C16H6AuCuF10N2 (P1): theory against experiment

### Volume
| source | value | notes |
|---|---|---|
| expt. | 12.25 Å³/atom | 173 K, diffraction |
| r2SCAN+rVV10 | 11.23 Å³/atom | calculated |